Simulation summary

GGA-PBE predicts that B27 titanium monosilicide (+1.2% shear deformation between [010] and [100]) has a N(E) within ~0.2 eV of EF of 0.314 states/eV per atom, a strain-induced change in total energy of 0.983 meV per atom and a shear stress of 1.756 GPa.

GGA-PBE gives TiMoN2 (space group P-6m2) (+1% uniaxial strain along [0001]) a N(E) within ~0.2 eV of EF of 0.459 states/eV per atom, a strain-induced change in total energy of 1.755 meV per atom and an applied uniaxial stress (σ > 0 for tension) of 5.900 GPa.

GGA-PBEsol gives MoTi2Cr2N5 (space group R3m) (on the lattice of ZrTi2Cr2N5) a N(E) within ~0.2 eV of EF of 0.391 states/eV per atom, a spin polarization near the Fermi level of -22.34 % and a highest spin magnetic moment among all atomic sites of 2.409 μB.

MS2 gives MnPd₂Li (space group Fm3̄m, No. 225) a N(E) within ~0.2 eV of EF of 0.247 states/eV per atom, a mean carrier speed at the Fermi energy of 7.976 10⁵ m/s, a spin polarization near the Fermi level of -1.44 % and a highest spin magnetic moment among all atomic sites of 3.984 μB.

GGA-PBE gives B₃AlN₂As₂ (space group P3m1, No. 156) (cell parameters taken from B₃AlN₂P₂) a N(E) within ~0.2 eV of EF of 0.028 states/eV per atom.

GGA-PBE predicts that PdNiGe₂ (space group Pmn2₁, No. 31) (-0.5% uniaxial deformation along [001]) has a N(E) within ~0.2 eV of EF of 0.326 states/eV per atom, a strain-induced change in total energy of 0.103 meV per atom and an applied uniaxial stress (σ > 0 for tension) of -0.492 GPa.

r²SCAN predicts that AuGaSe2 (space group P3m1) (on the lattice of AuScSe2) has a N(E) within ~0.2 eV of EF of 0.233 states/eV per atom.

GGA-PBEsol predicts that TaNbV2Si4 (space group Pmmm) (at 2.5 GPa) has a N(E) within ~0.2 eV of EF of 0.611 states/eV per atom.

rev-vdW-DF2 gives HfNbSe₄ (space group R3̄m, No. 166) (6 GPa) a N(E) within ~0.2 eV of EF of 0.680 states/eV per atom.

GGA-PBE predicts that CoNi₃Si₄ (space group R3, No. 146) (cell parameters taken from PtNi₃Si₄) has a N(E) within ~0.2 eV of EF of 0.447 states/eV per atom.

In the lab, SrRuO3 (Pnma) shows an ordered moment of 1.4 μB (for Ru, neutron powder diffraction). r²SCAN gives cubic monostrontium ruthenate (space group Pm3̄m, No. 221) a N(E) within ~0.2 eV of EF of 0.239 states/eV per atom, a spin polarization near the Fermi level of -63.75 % and a highest spin magnetic moment among all atomic sites of 1.508 μB.

GGA-PBE predicts that holmium diboride (HoB₂) (space group P6/mmm, No. 191) ((0001)-plane biaxial strain: +1%) (remark: doubtful) has a N(E) within ~0.2 eV of EF of 0.675 states/eV per atom and a spin polarization near the Fermi level of -48.65 %.

vdW-DF gives Pd₂InAl₃ (space group Fmm2, No. 42) (cell parameters taken from Cu₂InAl₃) a N(E) within ~0.2 eV of EF of 0.378 states/eV per atom.

vdW-DF-cx predicts that beta-brass (CuZn) ((110)-plane biaxial strain: -2.4%) has a N(E) within ~0.2 eV of EF of 0.234 states/eV per atom, a mean carrier speed at the Fermi energy of 13.26 10⁵ m/s, a strain-induced change in total energy of 14.52 meV per atom and a direction-averaged in-plane stress σip (positive for tension) of -8.086 GPa.

SCAN gives SnSi₃C₂Ge₂ (space group Amm2, No. 38) a N(E) within ~0.2 eV of EF of 0.205 states/eV per atom.

r²SCAN gives Pb₄C₃Ge (space group P4̄m2, No. 115) ((001)-plane biaxial strain: -1%) a N(E) within ~0.2 eV of EF of 0.157 states/eV per atom and a direction-averaged in-plane stress σip (positive for tension) of -1.072 GPa.

WC predicts that full-Heusler TaRu₂Al (5 GPa) has a N(E) within ~0.2 eV of EF of 0.034 states/eV per atom.

GGA-PBE gives ZrCo₂ (space group Fd3̄m, No. 227) ((001) plane strained biaxially by +1.5%, remaining dimensions unchanged) a N(E) within ~0.2 eV of EF of 1.299 states/eV per atom.

GGA-PBEsol predicts that Sn2PbSi5 (space group Cmm2) (+1% biaxial strain in the (001) plane) has a N(E) within ~0.2 eV of EF of 0.087 states/eV per atom, a strain-induced change in total energy of 1.494 meV per atom and a direction-averaged in-plane stress σip (positive for tension) of 0.979 GPa.

r²SCAN gives rock-salt AlSb (space group Fm-3m) a N(E) within ~0.2 eV of EF of 0.531 states/eV per atom and a mean carrier speed at the Fermi energy of 8.710 10⁵ m/s.

GGA-PBE predicts that In₂AsSb (space group R3̄m, No. 166) has a N(E) within ~0.2 eV of EF of 0.544 states/eV per atom and a mean carrier speed at the Fermi energy of 7.846 10⁵ m/s.

AM05 predicts that SrAl4 (space group I4/mmm) has a N(E) within ~0.2 eV of EF of 0.258 states/eV per atom.

r²SCAN predicts that rock-salt hafnium(III) nitride (space group Fm3̄m, No. 225) ((001)-plane biaxial strain: -2.4%) has a N(E) within ~0.2 eV of EF of 0.285 states/eV per atom, a mean carrier speed at the Fermi energy of 11.30 10⁵ m/s, a strain-induced change in total energy of 31.12 meV per atom and a direction-averaged in-plane stress σip (positive for tension) of -19.13 GPa.

PBE+D3 gives germanium ditelluride (GeTe₂) (space group P4₂/nmc, No. 137) a N(E) within ~0.2 eV of EF of 0.458 states/eV per atom.